compound & space group & functional & volume per atom [A^3/atom] & experimental value \\
\hline
Se2SiSr2Te2 & P21/m, #11 & r²SCAN+rVV10 & 30.2 & - \\
As4Ca3 & Fdd2, #43 & r²SCAN+rVV10 & 24.4 & - \\
cubic Y2O3 & Ia-3 & r²SCAN+rVV10 & 14.8 & volume 14.87 Å³/atom (diffraction) \\
Bi4CsK4 & C2/m, #12 & r²SCAN+rVV10 & 42.9 & - \\
Mo4Ta & I4/mmm, #139 & r2SCAN & 16.1 & - \\
Al11BiN24Sc12 & Pm, #6 & HSE06 & 12.5 & - \\
O10Sn4Ti & P42/mnm, #136 & r2SCAN & 11.8 & - \\
FeLaO6SnSr & Pc, #7 & r²SCAN+U & 12.8 & - \\
BiCdClS2 & Pnma, #62 & r²SCAN+rVV10 & 23.6 & volume 23.76 Å³/atom (293 K, diffraction) \\
Ag2Al7Ga2S16Y & C2, #5 & HSE06 & 22.5 & - \\
C3NZr4 & R-3m, #166 & PBEsol & 12.5 & - \\
AgGaHf & P-6m2, #187 & r2SCAN & 17.8 & - \\